Simulation summary

At the GGA-PBE level, BaAu (space group P63/mmc) shows a volume of 37.9 Å³/atom. Experiment gives BaAu (Pnma) a volume of 32.83 Å³/atom (diffraction).

At the HSE level, K2WO4 (space group C2/m) shows a calculated band gap of 6.20 eV.

According to r2SCAN+rVV10, CaLaTeI3 (space group P21/m) has a calculated band gap of 1.88 eV.

According to HSE (33% exact exchange) defect energies in mass action, GaAs doped to 10^18 cm⁻³ with zinc and grown at 520 °C with the anion chemical potential a fraction 0.5 of the way from the anion-poor to the anion-rich limit has a log10 of the holes per cm³ of 17.92, a log10 of the solubility per cm³ of 19.26 and a supersaturation of -0.408 eV.

According to HSE, příbramite (CuSbSe2) (space group Pnma) has a calculated band gap of 0.88 eV. In the lab, it shows a band gap of 1.09 eV.

At the r²SCAN level, TmNi4Zn (space group F-43m) shows a formation energy of -0.38 eV/atom.

At the r²SCAN level, LaNiGa2 (space group Cmcm) shows an energy above competing phases of 27 meV/atom and a states at Fermi level of 0.49 per eV per atom.

According to our DFT code (PBEsol), SiC: 4H-SiC with 1 C, 1 O and 1 P added, in charge state −1, structure 8abfba has an energy from the start of -6.79 eV.

At the r²SCAN level, TcFeAl4 (space group F222) shows a volume of 13.7 Å³/atom.

At the HSE06 with PBE spin-orbit shift and PBE potential alignment level, CdS/GaIn3As4 (cation first, ε = +0% in GaIn3As4) (remark: positive if it keeps its carrier in the second material) shows a valence band offset of 1.49 eV and a conduction band offset of 0.0707 eV.

According to r²SCAN, NpPuO6 (space group P-1) has a largest atomic moment of 1.78 μB, a magnetisation of 0.08 T and a lead of parallel spins over the best other order of -7 meV per magnetic atom.

According to VASP (PBEsol), MoS2 doped to 10^20.67 cm⁻³ with tantalum and grown at 1100 °C with the anion chemical potential a fraction 0.85 of the way from the anion-poor to the anion-rich limit has a log10 of the holes per cm³ of 20.67 and a supersaturation of -0.252 eV.

According to LDA, Mg5Ni3Si4 (space group Pm) has a volume of 14.7 Å³/atom.

At the r2SCAN+rVV10 level, NaZnAsO4 (space group P63) shows a formation energy of -1.72 eV/atom.

According to r2SCAN+rVV10, Sr2SnF6 (space group P4/nmm) has a formation energy of -3.66 eV/atom.

At the r²SCAN level, TiPt8 (space group I4/mmm) shows a volume of 15.2 Å³/atom. Experiment gives it a volume of 14.96 Å³/atom (diffraction).

At the r²SCAN level, a Cs2Pd3Bi(10-11) slab (space group R-3m) (another termination) (remark: perhaps lowered by a distortion) shows a surface energy of 0.17 J/m2.

According to our DFT code (r2SCAN), 500 °C-annealed ZnS with a ZnSe content of 15% and sodium doping of 10^17 cm⁻³ (growth conditions: 1000 °C, anion share 1, 10^−1 bar hydrogen) (remark: hydrogen from H2 or its compound with the anion, whichever gives it the lower chemical potential; in holes, at the solubility limit) has a log10 of the doping limit per cm³ of 17.77.

According to r²SCAN, NaInP2O7 (space group P21/c) has a calculated least direct gap of 4.78 eV.

At the the study of a defect (r2SCAN, against HSE06's band edges) level, H in an interstitial position in Pb2O(SeO4) (space group C2/m) shows a defect's formation energy in mid-gap, under the growth that favours it of 0.89 eV.

At the PET-OMat corrected by r2SCAN+rVV10, by classical dynamics level, Na3TbCl6 (space group P21/c) (element: Na, temperature: 600, vacancies: 2) shows a log10 of Na's tracer diffusion coefficient (or its upper limit) at 600 K with 2% of its sites empty, in dynamics under a potential corrected by DFT of -6.75 cm²/s and a log ionic conductivity of Na (or its upper limit) at 600 K with 2% of its sites empty of -1.97 log₁₀ of S/cm.

At the GGA-PBE level, a NiAs-type TiS(10-12) slab shows a work function of 3.60 eV.

At the GGA-PBE level, LaGa2 (space group P4/nmm) shows a density of 6.35 g/cm³, a cohesive energy of 3.72 eV/atom and a states at Fermi level of 0.91 per eV per atom.

At the r²SCAN level, a LaMgSi(102) slab (space group Pnma) (remark: perhaps lowered by a distortion) shows a surface energy of 0.91 J/m2.

According to r²SCAN, ZnAl3As4 (space group P63mc) has a volume of 22.8 Å³/atom.

According to VASP (PBEsol), the Ni Σ5(310) GB with Zr has a boundary energy of -0.247 J/m², a segregation energy of -1.99 eV per solute, an embrittling potency of -0.900 eV per solute and a segregation energy of the least bound solute of -1.99 eV.

At the HSE level, BC2N (space group R3m) shows a calculated band gap of 5.02 eV. When BC2N (phase not stated) is measured, the band gap is 2.0 eV.

According to r²SCAN, Zr2Pt2GaSb (space group Pmc21) has a volume of 18.8 Å³/atom.

At the GGA-PBE level, the (110) surface of CrBe (space group P4/mmm) (no spin) shows a surface energy of 2.48 J/m2.

At the r²SCAN level, a BaCuSi(110) slab (space group P213) shows a work function of 2.00 eV.

At the r²SCAN level, LaPtGe3 (space group I4mm) shows a magnetic moment of 0.00 μB/atom.

According to r2SCAN, for its lowest face, LaTi3SnSb3 (space group Fmmm) has a surface energy of 0.39 J/m² and a work function of 2.81 eV.